## Al$_{2}$Bi$_{2}$Te$_{3}$ (aluminum bismuth telluride) (R$\bar{3}$m)
PBEsol results
unit-cell parameter a: 4.081 Å
length of lattice vector c: 41.50 Å

## Mo2SeTe3 (Pm)
r²SCAN+D3(BJ) results
unit-cell parameter a: 6.244 Å
b: 3.436 Å
length of lattice vector c: 13.65 Å
angle β between the conventional lattice vectors a and c: 90.15 deg

## ordered K$_{0.5}$Na$_{0.5}$LiSe (P4mm), P at the Se position (site 1 of 2), 12.5% P-doped, under +1% (001) epitaxial strain
PBE results
unit-cell parameter a: 4.409 Å
length of lattice vector c: 7.117 Å
average distance from the dopant site to its 4 nearest neighbors: 2.632 Å
relative variation of the volume per atom: 0.106 %

## Fe$_{2}$GeO$_{4}$ (Fd$\bar{3}$m)
PBE results
unit-cell parameter a: 8.453 Å
experiment: a = 8.413 Å (diffraction)

## ordered Ta$_{0.6}$Nb$_{0.4}$C (R$\bar{3}$m), Ti at the Nb position, 1/8 substitution
PBE results
unit-cell parameter a: 3.164 Å
length of lattice vector c: 38.73 Å
average distance from the dopant site to its 6 nearest neighbors: 2.221 Å
relative variation of the volume per atom: -0.439 %

## Zr$_{6}$MnTe$_{2}$ (zirconium manganese telluride) (P31m)
PBE results
unit-cell parameter a: 7.820 Å
length of lattice vector c: 3.637 Å

## InGaS2 (R3m)
PBE+D3(BJ) results
unit-cell parameter a: 3.722 Å
length of lattice vector c: 23.58 Å

## AlB$_{2}$N$_{3}$ (P3m1)
PBEsol results
unit-cell parameter a: 2.744 Å
length of lattice vector c: 6.776 Å
ρ$_{calc}$: 3.405 g/cm3
nearest-neighbor distance averaged over all atoms: 1.591 Å
average distance from B to its 4 nearest neighbors: 1.633 Å

## face-centered cubic copper
PBE results
unit-cell parameter a: 3.633 Å
experiment: a = 3.61 Å (cubic)

## α-germanium nitride, In at the Ge position (site 2 of 2), 1/12 substitution
PBEsol results
unit-cell parameter a: 8.314 Å
length of lattice vector c: 6.006 Å
average distance from the dopant site to its 4 nearest neighbors: 2.056 Å
relative variation of the volume per atom: 3.083 %

## In (R-3m)
PBE results
unit-cell parameter a: 3.353 Å
length of lattice vector c: 25.53 Å
ρ$_{calc}$: 6.904 g/cm3
nearest-neighbor distance averaged over all atoms: 3.353 Å
shortest interatomic contact: 3.353 Å
experiment: In (tetragonal, I4/mmm): density 7.29 g/cm³ (calculated from X-ray cell)

## GST (Cm)
PBEsol results
unit-cell parameter a: 13.32 Å
b: 5.996 Å
length of lattice vector c: 9.415 Å
ρ$_{calc}$: 6.380 g/cm3
nearest-neighbor distance averaged over all atoms: 2.845 Å
angle β between the conventional lattice vectors a and c: 134.7 deg
experiment: Ge2Sb2Te5 (trigonal, P-3m1): density 6.441 g/cm³ (X-ray density)

## intermetallic VRu$_{2}$Fe (Fm$\bar{3}$m), Mo at the vanadium position, 1/8 substitution
PBEsol results
unit-cell parameter a: 5.923 Å
average distance from the dopant site to its 8 nearest neighbors: 2.601 Å
relative variation of the volume per atom: 0.758 %

## ordered Hf$_{0.5}$Zr$_{0.5}$O$_{2}$ (Cmmm)
PBE results
unit-cell parameter a: 6.909 Å
b: 6.920 Å
length of lattice vector c: 3.252 Å

## Al$_{2}$In$_{2}$N$_{3}$P (Pmm2), Zn at the Al position (next to 2 N), 1/8 substitution
PBEsol results
unit-cell parameter a: 3.379 Å
b: 3.516 Å
length of lattice vector c: 9.988 Å
average distance from the dopant site to its 2 nearest neighbors: 2.075 Å
relative variation of the volume per atom: -0.096 %

## Ba$_{2}$CaMoO$_{6}$ (barium calcium molybdenum oxide) (Fm$\bar{3}$m)
r2SCAN results
unit-cell parameter a: 8.403 Å
ρ$_{calc}$: 5.673 g/cm3
nearest-neighbor distance averaged over all atoms: 2.168 Å
shortest interatomic contact: 1.922 Å
experiment: a = 8.38 Å (diffraction)